DFT results

IrSrO₃ in R3̄c | HSE06 | computed band gap: 0.49 eV; vs experimental value: IrSrO3 (Pnma): band gap = 0 eV (a metal, no gap)
MnSeO₃ in P2₁/c | HSE06 | computed band gap: 4.32 eV
C₁₆H₁₅N₃O₄ in P1̄ | HSE06 | computed band gap: 3.26 eV
LiKCsH₃ in P2₁/m | HSE06 | computed band gap: 3.90 eV
AlGaCdTe₄ in I4̄ | r²SCAN+rVV10 | computed band gap: 1.56 eV
C36H38 in P-1 | HSE06 | computed band gap: 3.35 eV
H₆Si₂O in P2₁2₁2₁ | HSE06 | computed band gap: 6.63 eV
Ca3WN3 in Cmcm | HSE06 | computed band gap: 0.00 eV
RaBF₄Cl in Pmn2₁ | r²SCAN | computed band gap: 6.34 eV
C₂₂H₁₈CuLu₂N₂O₁₈ in P1̄ | HSE06 | computed band gap: 4.12 eV
RhNiF₆ in R3̄ | HSE06 | computed band gap: 2.11 eV
alpha-Li₂O | GW (G0W0 from r²SCAN) | computed band gap: 8.20 eV; vs experimental value: band gap = 8.0 eV
RbKUO4 in I4mm | HSE06 | computed band gap: 3.86 eV
SnPd₂Y₅ in I4/mcm | r²SCAN | computed band gap: 0.00 eV
Cs3TlV2Cl9 in C2/m | HSE06 | computed band gap: 0.75 eV
Th3MoN6 in Cmc21 | HSE06 | computed band gap: 3.08 eV
rutile-type VF₂ | HSE06 | computed band gap: 3.61 eV
PdNiTlF₅ in Imma | HSE06 | computed band gap: 2.43 eV
Sn₂Ag₄Se₅ in R3̄m | r²SCAN+rVV10 | computed band gap: 0.00 eV
InMnPb₂Br₈ in P2/m | HSE06 | computed band gap: 0.28 eV
CsIn2PuCl6 in P1 | HSE06 | computed band gap: 3.16 eV
NaTbO2 in I41/amd | HSE06 (remark: 4f levels left out) | computed band gap: 5.63 eV
BaNbV2O8 in C2/m | HSE06 | computed band gap: 0.00 eV
CaNa₄H₆ in Cmcm | HSE06 | computed band gap: 4.14 eV